Calculated properties

Calculations on Sr2Nb2Se7 (Cmc21, no. 36) with DFT (PBEsol) yield an E_f of -1.1 eV atom⁻¹.
Calculations on In2Al5As6Sb (R3m, no. 160) with DFT (PBEsol) yield a volume per atom of 25 A^3/atom.
Calculations on indium monosulfide (InS) (Pnnm, no. 58) ((100) plane strained biaxially by -3.6%, remaining dimensions unchanged) with vdW-DF2 yield an E_strain of 20.52 meV atom⁻¹ and a ⟨σ_∥⟩ (tension positive) of -3.454 GPa.
With PET-MAD-S 1.6 (machine-learned potential), we obtain for TlInSeCl6 (I-4, no. 82) a volume per atom of 27 A^3/atom.
Calculations on MgCd3S2Se2 (R3m) with PET-OMat-S (machine-learned potential) yield a wavenumber of the lowest-lying optical phonon at the Brillouin zone centre (negative if imaginary) of 30.56 cm-1.
Calculations on antifluorite potassium telluride ([001] axis strained uniaxially by +3%) with WC yield a calculated band-gap energy of 2.2 eV.
Calculations on Li5AuCu4 (Cmmm, no. 65) with hybrid DFT (HSE06) yield a wavenumber of the lowest-lying optical phonon at the Brillouin zone centre (negative if imaginary) of 51.36 cm-1.
Calculations on MgBeZn2O4 (I-42m, no. 121) with SevenNet-l3i5 (machine-learned potential) yield a c44 of 86.20 GPa, a Poisson's ratio (Voigt–Reuss–Hill average) of 0.327, a longitudinal sound velocity v_l (polycrystalline) of 6.997 km s⁻¹, an isotropic aggregate V_S of 3.545 km s⁻¹ and an elastic-constant Debye temperature T_D of 536.0 K.
Calculations on Ti3CuRh2 (P4/mmm, no. 123) with HISS yield a calculated band-gap energy of 0.0 eV.
Calculations on BTO (BaTiO3) (P21/m, no. 11) with DFT (PBEsol) yield a polycrystalline shear modulus in the Voigt-Reuss-Hill approximation of 28.41 GPa, a VRH-averaged elastic modulus E of 74.35 GPa, a Poisson's ratio (Voigt–Reuss–Hill average) of 0.308, a longitudinal sound velocity v_l (polycrystalline) of 4.809 km s⁻¹ and an isotropic aggregate V_S of 2.531 km s⁻¹. Experiment gives BaTiO3 (P4mm) a shear modulus of 38 GPa (ceramic, 298 K, about 99% dense, ultrasonic), a Young's modulus of 110 GPa, a Poisson's ratio of 0.325 (298 K), a longitudinal speed of sound of 5.65 km/s (density 5.5 g/cm3) and a transverse speed of sound of 3.03 km/s (density 5.5 g/cm3).
With rVV10, we obtain for Lu2N (R-3m, no. 166) a density ρ of 10.63 g/cm³, a mean nearest-neighbour distance of 2.375 Å, a cell length a of 3.407 Å, a c lattice constant of 33.93 Å and a ⟨d⟩ from the Lu site to its 3 NNs of 2.375 Å.
With SevenNet-l3i5 (machine-learned potential), we obtain for Mn3FeNi2 (P4/mmm, no. 123) (-1.5% equibiaxial strain in (110)) (remark: doubtful: it relaxed to a cell whose proportions differ from the given one's by over 8%) a volume per atom of 11 A^3/atom.
With DFT (r2SCAN), we obtain for SnGe3 (P-4m2) (remark: metallic, and in good metals electrons carry most of the heat; the lattice part leaves out scattering by electrons, so may be too high) a wavenumber of the lowest-lying optical phonon at the Brillouin zone centre (negative if imaginary) of 66.70 cm-1, an average κ_L at 300 K of 30.46 W/m-K, a 300 K lattice thermal conductivity (LTC) transverse to the c axis of 31.05 W/m-K, a c-axis lattice thermal conductivity at 300 K of 29.28 W/m-K and a directionally averaged lattice thermal conductivity at 300 K without isotope scattering of 33.42 W/m-K.
With hybrid DFT (HSE06), we obtain for AgCu2Al (Pmm2, no. 25) (remark: doubtful: it includes the strain energy of another functional's geometry) an E_f of -0.1 eV atom⁻¹.
Calculations on Ta2WNb2C5 (P3m1, no. 156) with optB88-vdW (remark: doubtful: it includes the strain energy of another functional's geometry) yield an E_f of -0.3 eV atom⁻¹.
With LAK, we obtain for K2PbHgCl6 (R3, no. 146) an E_f of -1.6 eV atom⁻¹.
With spline MEAM (force field), we obtain for alpha-Ti (P63/mmc) (+1% uniaxial strain along [0001]) a volume per atom of 17 A^3/atom. As measured, unstrained Ti (P63/mmc) has a volume of 17.66 Å³/atom (diffraction).
Calculations on K4CdAs2 (R-3m, no. 166) with DFT (r2SCAN) yield a density ρ of 2.583 g/cm³, a mean nearest-neighbour distance of 2.995 Å, a cell length a of 5.786 Å, a c lattice constant of 27.85 Å and a first-shell ⟨d⟩ at the As site of 2.486 Å. Measurements on it find a = 5.797, c = 27.724 Å (diffraction structure determination).
With MS-PBEl, we obtain for GaBAsSb (I212121, no. 24) (remark: doubtful) an electron effective mass of 0.17 m₀.
Calculations on InGa4AlN6 (P3m1, no. 156) with DFT (r2SCAN) yield an electron effective mass of 0.19 m₀.
Calculations on β1-Cu3Al (Fm-3m) (+1.5% uniaxial strain along [111]) with EAM (force field) yield a wavenumber of the lowest-lying optical phonon at the Brillouin zone centre (negative if imaginary) of 196.5 cm-1.
Calculations on K4SiGeP4 (I222, no. 23) ([001] axis strained uniaxially by +2%) with DFT (PBEsol) (remark: without LO-TO splitting) yield a top zone-centre optical mode of 443 cm-1.
Calculations on La2Pd2SnAs (P-6m2, no. 187) with vdW-DF3-opt2 yield a calculated band-gap energy of 0.0 eV.
With DFT (PBEsol), we obtain for MnCo2Ga3 (P4/mmm, no. 123) (remark: without LO-TO splitting) a top zone-centre optical mode of 263 cm-1.
With DFT (PBEsol), we obtain for Ta4ZrNbW2Co4 (Amm2, no. 38) (+0.75% equibiaxial strain in (001)) a D(E) averaged from about 0.4 eV below to about 0.4 eV above E_F of 0.940 states/eV per atom, an E_strain of 1.610 meV atom⁻¹ and a ⟨σ_∥⟩ (tension positive) of 2.236 GPa.
Calculations on Na2HgSe2 (I4/mmm, no. 139) ((001) plane strained biaxially by +1.6%, remaining dimensions unchanged) with DFT (r2SCAN) yield a total (electronic + ionic) dielectric constant of 7.
With DFT (r2SCAN), we obtain for PTO (PbTiO3) (P21/m, no. 11) (+1.5% equibiaxial strain in (100)) a cell length a of 6.157 Å, a unit cell dimension b of 3.898 Å, a c lattice constant of 6.778 Å, a density ρ of 6.475 g/cm³, a mean nearest-neighbour distance of 1.917 Å and a minimum first-shell coordination distance d_min of O of 1.761 Å. Experimentally, unstrained PbTiO3 (macedonite, tetragonal perovskite, P4mm) has a density of 7.82 g/cm³.
Calculations on MgCdC2N4 (R-3m, no. 166) (1/1 SL) with PET-OMat-S (machine-learned potential) yield a volume per atom of 13 A^3/atom.
Calculations on SrLi2GeS2Se2 (C2) (+1% biaxial strain in the (001) plane) with PET-OMat-S+D3(BJ) (machine-learned potential) yield an E_strain of 1.116 meV atom⁻¹ and a ⟨σ_∥⟩ (tension positive) of 0.804 GPa.
Calculations on CsRbSb2STe3 (P1, no. 1) with hybrid DFT (HSE06) yield a calculated band-gap energy of 1.8 eV.
With SevenNet-l3i5 (machine-learned potential), we obtain for Zr2C (P-3m1) (remark: without LO-TO splitting) a top zone-centre optical mode of 527 cm-1.
Calculations on 3R-molybdenum diselenide ([11-20] axis strained uniaxially by +1.5%) with GFN1-xTB (tight binding) yield an E_strain of 1.629 meV atom⁻¹ and a σ (uniaxial, tension positive) of 1.688 GPa.